First-principles data

Q: What does DFT (LDA) give for ordered MoS1.5Se0.5 [P-3m1, trigonal]?
A: The calculated widest gap near the Fermi level is 0.364 eV and the calculated gap between filled and empty levels is 0.364 eV.
As measured, MoS1.5Se0.5 (alloy, P63/mmc) has an optical gap of 1.79 eV (1 layer, photoluminescence).

Task: estimate the SevenNet-0 (machine-learned potential) result for HfWC [P3m1].
Answer: shear modulus (Hill average) 75.65 GPa, Young's modulus (Hill average) 206.1 GPa, elastic constant C11 345.3 GPa, elastic constant C12 174.8 GPa, elastic constant C13 199.1 GPa and elastic constant C33 422.5 GPa